Computed values

crystal	symmetry	case	theory	result	experimental value
GaAlAs2	R3m, no. 160	ε_biax = -0.8% in the (0001) plane	GFN1-xTB (tight binding)	E_strain 1.207 meV/atom; mean biaxial stress (tension positive) -1.050 GPa	-
Mo2TaS5Se	-	sheet	GGA-PBEsol	density of states within about 0.2 eV of the Fermi energy 0.340 states/eV per atom	-
Pt2Si	Pnma, no. 62	at the lattice parameters of Co2Si	GGA-PBEsol	⟨d_NN⟩ 2.244 Å; avg. NN distance at the Pt site (13 neighbors) 2.497 Å	-
LaCuAsCl	R3m, no. 160	-	GGA-PBE	harmonic mean of the directional hole effective masses 1.707 m₀	-
TiSi3C4	P3m1	-0.8% biaxial strain in the (0001) plane	GGA-PBEsol	E_strain 2.207 meV/atom; mean biaxial stress (tension positive) -4.093 GPa	-
wurtzite InP	-	-	GGA-PBEsol	electron band mass 0.04 m₀	InP (P63mc): electron mass = 0.078 m_e (nanostructure, along c, magneto-photoluminescence up to 29 T)
Ga3AlAs3Sb	P3m1, no. 156	ε_biax = +2.4% in the (10-10) plane	GFN1-xTB (tight binding)	atomic volume 25.2 Å³/atom	-
HfPtS4	P2/m, no. 10	-	PBE+D3(BJ)	atomic volume 19.7 Å³/atom	-